First-principles data

CoPd2Pt (space group P2/m), on the lattice of CoPd2Ni
functional: r2SCAN
electronic DOS in a window of about ±0.2 eV centered on the Fermi energy: 0.764 states/eV per atom
Fermi velocity averaged over the Fermi surface: 4.056 10⁵ m/s
DOS spin polarization near EF: -43.05 %
largest single-site spin moment (m_max): 2.135 μB

YCoGa5 intermetallic (space group P4/mmm, #123)
functional: PBE
lattice parameter along the a axis: 4.229 Å
unit cell dimension c: 6.834 Å
theoretical density: 6.747 g/cc
average nearest-neighbour interatomic distance: 2.623 Å
shortest Co–neighbor distance in the first coordination shell: 2.476 Å
largest Co–ligand distance in the first coordination shell: 2.476 Å
expt.: a = 4.213, c = 6.793 Å (HoCoGa5-type tetragonal, single crystal, 296 K, single-crystal X-ray diffraction)

In2Ga2AlAs5 (space group R3m), +2% uniaxial strain along [1-100], other dimensions held
functional: PBE
strain energy: 3.103 meV atom⁻¹
applied uniaxial stress (σ > 0 for tension): 1.956 GPa

C2N5Ti6V (space group R3m, #160), ε_biax = +1.5% in the (0001) plane
functional: GFN1-xTB (tight binding)
strain energy: 6.174 meV atom⁻¹
average of the two in-plane principal stresses (tension taken as positive): 6.708 GPa

ordered Ge0.5Si0.5O2 (space group P321, #150), at 9 GPa
functional: r2SCAN
mean atomic volume: 14 Å3/atom

ordered In0.75Ga0.25As (space group P-43m, #215)
functional: PBE
mean atomic volume: 28 Å3/atom

ordered Sc0.75Al0.25N (space group P-6m2, #187)
functional: HSE06
calculated band-gap energy: 2.2 eV

Sc2SeTe2, sheet
functional: PBEsol
electron affinity χ: 5.1 eV

B3 magnesium oxide
functional: PBE
remark: doubtful: it includes the strain energy of another functional's geometry
relative energy (rocksalt phase = 0): 103.0 meV atom⁻¹

ordered Cd0.5Zn0.5Te (space group P3m1, #156)
functional: PBEsol
heat of formation: -0.4 eV per atom

Tl3Al3P3SbAs2 (space group P31m), at 2 GPa
functional: PBEsol
calculated band-gap energy: 0.2 eV

delta-tantalum nitride (space group Fm-3m, #225)
functional: PBE
electronic DOS in a window of about ±0.2 eV centered on the Fermi energy: 0.422 states/eV per atom
Fermi velocity averaged over the Fermi surface: 9.460 10⁵ m/s

HfTiSi2 (space group P21/m), -1.2% biaxial strain in the (001) plane
functional: PBEsol
mean atomic volume: 15 Å3/atom

FePt (space group Pm-3m)
functional: SevenNet-l3i5 (machine-learned potential)
remark: not the ground state
heat of formation: -0.2 eV per atom
expt.: FePt (P4/mmm): formation enthalpy -46 kJ/mol (high-temperature direct synthesis calorimetry)

KMgScH6 (space group P-6m2)
functional: PBEsol
calculated band-gap energy: 0.8 eV

rutile ZnF2 (space group P42/mnm)
functional: r2SCAN
calculated band-gap energy: 4.2 eV
expt.: band gap 7.0 eV

tin hafnium oxide SnHfO4 (space group P-42_1m, #113), under uniaxial strain of -3% in the [110] direction
functional: r2SCAN
lattice parameter along the a axis: 4.714 Å
unit cell dimension c: 6.512 Å
theoretical density: 8.294 g/cc
average nearest-neighbour interatomic distance: 2.038 Å
shortest O–neighbor distance in the first coordination shell: 2.007 Å
largest O–ligand distance in the first coordination shell: 2.097 Å

manganese phosphorus trisulfide (space group C2/m, #12), (001) biaxial strain, ε∥ = +3%, ε⊥ = 0
functional: LDA
net spin moment: 0.0 μB per atom

CaINZn (space group R3m, #160)
functional: PBE
lattice parameter along the a axis: 3.657 Å
unit cell dimension c: 20.57 Å
theoretical density: 5.154 g/cc
average nearest-neighbour interatomic distance: 2.525 Å

ordered Hf0.25Ti0.75O2 (space group Cmmm, #65), ε_biax = +1.5% in the (100) plane
functional: SevenNet-l3i5+D3(BJ) (machine-learned potential)
mean atomic volume: 11 Å3/atom

In2Ga3As5 (space group Imm2), -2.4% biaxial strain in the (001) plane, other dimensions held
functional: r2SCAN
calculated minimum direct energy gap: 0.691 eV
expt.: Ga0.6In0.4As (alloy, F-43m): band gap 0.9 eV (polycrystal, direct, n-type, extrapolated to 0 K, optical absorption)

GeSSnTe (space group R3m, #160), strained +2.25% in shear between [1-100] and [0001]
functional: optB88-vdW
calculated minimum direct energy gap: 0.406 eV

COW2 (space group Cc, #9)
functional: PBE
lattice parameter along the a axis: 5.763 Å
lattice parameter b: 10.06 Å
unit cell dimension c: 5.918 Å
theoretical density: 15.31 g/cc
average nearest-neighbour interatomic distance: 2.164 Å
β angle of the conventional unit cell: 90.18 degrees

Fe2SSe (space group P-6m2), at 6 GPa
functional: PET-OMAD-S (machine-learned potential)
mean atomic volume: 12 Å3/atom